Calculated properties

r2SCAN+rVV10 gives BiO(HCO3) in No. 14 a B_0 of 64 GPa. DFT-HSE06 predicts that tetragonal CaTiO3 perovskite has a theoretical band gap E_g of 3.87 eV. When CaTiO3 (Pnma) is measured, the band gap is 3.4 eV (ceramic, approximate). G0W0 from r2SCAN (with r2SCAN's spin-orbit coupling added) predicts that Na2CdO2 in No. 15 has a theoretical minimum direct band gap (G0W0+SOC) of 2.84 eV and a theoretical G0W0+SOC direct–fundamental gap difference of 0.00 eV. r2SCAN+rVV10 gives Ca5Bi2I4 in No. 10 a heat of formation of -1.47 eV atom⁻¹. DFT-r2SCAN predicts that Lu3YS6 in Fdd2 has a magnetic moment of 0.00 Bohr magnetons per atom. r2SCAN+rVV10 gives Sr2CaF6 in No. 151 a shear modulus G of 38 GPa and a Young's modulus E of 98 GPa. DFT-r2SCAN predicts that Li3Mn3O8 in No. 166 has a signed distance to the hull of all other phases (positive above) of 76 meV/atom and a density of states at the Fermi level of 0.41 per eV per atom. DFT-r2SCAN predicts that Ni3GeSe2 in No. 194 has a heat of formation of -0.23 eV atom⁻¹. DFT-r2SCAN predicts that the (0001) surface of V3Re4N5 in P-6m2 has a surface energy γ of 2.68 J/m². r2SCAN+U predicts that K3WO5 in No. 36 has a mean atomic volume of 20.2 A^3/atom. DFT-r2SCAN gives fluorite-type CoSi2 a magnetic moment of 0.00 Bohr magnetons per atom. DFT-r2SCAN gives a (100)-oriented surface of kesterite Cu2ZnGeS4 in No. 82 a surface energy γ of 0.75 J/m². DFT-r2SCAN gives Sc3IrO6 in No. 148 a B_0 of 197 GPa. DFT-r2SCAN gives MnCo4Al5 in No. 83 (remark: the magnetic order is undecided) a largest local moment of 3.22 Bohr magnetons, a magnetic polarization J of 0.14 T, a modulus of the electron spin polarization P(E_F) of 54 % and an energy gain of the FM state over the most stable alternative spin configuration of 3 meV per magnetic atom. DFT-r2SCAN predicts that CoNi2Sn2S2 in No. 12 has a largest local moment of 1.18 Bohr magnetons, a magnetic polarization J of 0.16 T, a modulus of the electron spin polarization P(E_F) of 17 % and an energy gain of the FM state over the most stable alternative spin configuration of 23 meV per magnetic atom. r2SCAN+rVV10 gives a (10-10)-oriented surface of KBa6SrBi3Te3 in No. 146 (remark: perhaps lowered by a distortion) a surface energy γ of 0.60 J/m². DD-r2SCANH with spin-orbit coupling predicts that Pb2U3O11 in No. 8 has a DD-r2SCANH minimum direct gap minus fundamental gap of 0.06 eV. DFT-r2SCAN predicts that AuGa2Te5 in No. 87 has a D_calc of 7.11 g/cc, a signed distance to the hull of all other phases (positive above) of 121 meV/atom, a cohesive energy (E_coh) of 2.72 eV atom⁻¹ and a density of states at the Fermi level of 0.28 per eV per atom. DFT-r2SCAN gives Li6BaCa3P2N8 in No. 14 a heat of formation of -1.01 eV atom⁻¹. DFT-r2SCAN gives Rb2Cr4O13 in P21/c a heat of formation of -1.88 eV atom⁻¹. r2SCAN+rVV10 gives SbAsS3 in No. 14 a magnetic moment of 0.00 Bohr magnetons per atom. RPBE gives a (001)-oriented surface of MnCo5Pt4 in No. 63 (slab: large) a RPBE adsorption energy of O of 0.48 eV. LDA against the same mixture relaxed again gives Th2O3Te in P4/nmm (compare: mixture) a LDA energy relative to the mixture of competing phases of 14 meV/atom. DD-r2SCANH with spin-orbit coupling predicts that La2Mo3O12 in No. 15 has a theoretical band gap E_g of 6.24 eV. When it is measured, the band gap is 3.6 eV (crystalline La2Mo3O12 with isolated MoO4 tetrahedra, powder, diffuse reflectance). DFT-r2SCAN gives Mg16Al13 in No. 217 a shear modulus G of 29 GPa and a Young's modulus E of 75 GPa. DFT-HSE06 predicts that Ga(OH)2Cl in No. 12 has a theoretical minimum vertical gap between the valence and conduction bands of 5.66 eV and a theoretical E_gap with SO coupling of 5.44 eV. DFT-HSE06 gives Sc2Ga4O9 in No. 12 a theoretical band gap E_g of 4.75 eV. DFT-HSE06 gives LiCuGaAlS4 in No. 82 a theoretical minimum vertical gap between the valence and conduction bands of 3.50 eV. r2SCANh gives Sr2AgAsI2 in P63/mmc a theoretical minimum vertical gap between the valence and conduction bands of 1.37 eV, a theoretical E_gap with SO coupling of 1.31 eV, a D_calc of 4.77 g/cc and a signed distance to the hull of all other phases (positive above) of 15 meV/atom. derived from HSE06, and from the study of self-trapping (r2SCAN, with the carrier's self-interaction removed) predicts that Rb2TeO4 in No. 12 has a theoretical E_g − STH level depth of 2.04 eV. DFT-r2SCAN gives LiSr2TaN3F in No. 61 a theoretical band gap E_g of 3.40 eV. r2SCAN+rVV10 gives Ga2S3 in No. 165 a minimum eigenvalue of the hole effective-mass tensor of 1.09 m₀, a m_h* along the heaviest direction of 11.17 m₀, an absolute VBM offset between spin channels of 0.00 eV and a vertical energy spacing from the valence band edge to the next band below of 0.07 eV.